Within hybrid DFT (HSE06), a substitutional Li impurity at the Mg site (Li(Mg)) in MgPt3O6 [Cmmm, No. 65] (1 in 4) (remark: doubtful: it includes the strain energy of another functional's geometry) is found to have a substitution energy of 2.44 eV. Within r2SCAN50, a neutral O vacancy defect (Vac(O)) in gillardite (H6Cu3NiO6Cl2) (36-atom cell) is found to have a calculated gap between filled and empty levels of 3.996 eV, a net spin moment of the cell of 8 μB and a largest spin moment on one atom of 1.836 μB. Within EAM (force field), the (100) surface of Cu4Al [I4/m] (8.6 Å film) is found to have a surface energy of 1.57 J/m2. Within DFT-LDA, NbS2H [R3m, No. 160] is found to have a bulk modulus of 65 GPa. Within rVV10, GeBi2S4 [R-3m, No. 166] is found to have a formation energy of -0.46 eV/atom. A substitutional Hf impurity at the Ta site (Hf(Ta)) in TaNbMoP3 [P3m1, No. 156] (1 in 4) was studied in WC, where its density of states within about 0.4 eV of the Fermi level equals 0.353 states/eV per atom. Within DFT (r2SCAN), a neutral O vacancy defect (Vac(O)) (site 1 of 3) in Ni5O8 [C2/m, No. 12] (26-atom cell) (remark: not the ground state) is found to have a net spin moment of the cell of 7.927 μB and a largest spin moment on one atom of 1.591 μB. PaCl4 [I41/amd] was studied in DFT (PBEsol), where its volume equals 25.7 Å³/atom. As measured, it has a volume of 26.25 Å³/atom (diffraction).